Computed values

According to LDA+SOC, NaCl-type zirconium monoarsenide has a computed electronic band gap of 0.00 eV. In the lab, ZrAs (P63/mmc) shows a band gap of 0 eV (metallic, no gap). According to PW91, Al2PAs (space group P3m1) (-3% uniaxial strain along [0001]) has a computed electronic band gap of 1.56 eV. According to PBE+D2, B1-MoN (space group Fm-3m) has a computed electronic band gap of 0.00 eV. Experimentally, it has a band gap of 0 eV (B1, a metal, no gap). According to LDA, a two-dimensional (2D) nanosheet of Sb$_4$S$_3$SeTe$_2$ (ε$_{yy}$ = +2.4%, other strain components zero, y in-plane and ⊥ shortest lattice vector) has a computed electronic band gap of 0.46 eV. According to HSE06@PBE, a two-dimensional (2D) nanosheet of Sn$_2$CO$_2$ (+3% in-plane biaxial strain) has a computed electronic band gap of 2.07 eV. According to HSE06, AuAgO (space group F-43m) has a computed electronic band gap of 0.00 eV. At the GW (G0W0 from PBE) level, wurtzite aluminium nitride (space group P6$_3$mc, #186) shows a computed electronic band gap of 5.50 eV. In the lab, it shows a band gap of 6.2 eV (2H, 300 K). At the r²SCAN level, ordered GeSe$_{0.5}$Te$_{0.5}$ (space group Cm, #8) shows a computed electronic band gap of 0.47 eV. At the PBEsol level, YSc$_2$AlN$_4$ (space group I-4m2, #119) (ε$_{biax}$ = +1.5% in the (001) plane) shows a computed electronic band gap of 0.26 eV. At the r²SCAN level, Ba$_3$ZrTi$_2$O$_9$ (space group Amm2, #38) (ε$_{biax}$ = +1% in the (001) plane) shows a computed electronic band gap of 2.53 eV. At the HSE06 level, YAl$_2$BN$_4$ (space group P3m1, #156) shows a computed electronic band gap of 2.98 eV. According to PBEsol0, Ge13Si (space group R3m) (+3% biaxial strain in the (10-10) plane) has a computed electronic band gap of 0.70 eV. At the HSE06 level, a sheet of Ga2SbPSe6 shows a computed electronic band gap of 1.37 eV. At the HSE06@PBE level, RbKZn$_2$F$_6$ (space group Fm-3m, #225) shows a computed electronic band gap of 6.10 eV. At the PBEsol level, InGaNAs (space group R3m, #160) (under uniaxial strain of -3% in the [11-20] direction) shows a computed electronic band gap of 0.00 eV. According to B3LYP, TiSi$_2$O$_6$ (space group C2, #5) (under uniaxial strain of +1% in the [010] direction) has a computed electronic band gap of 6.39 eV.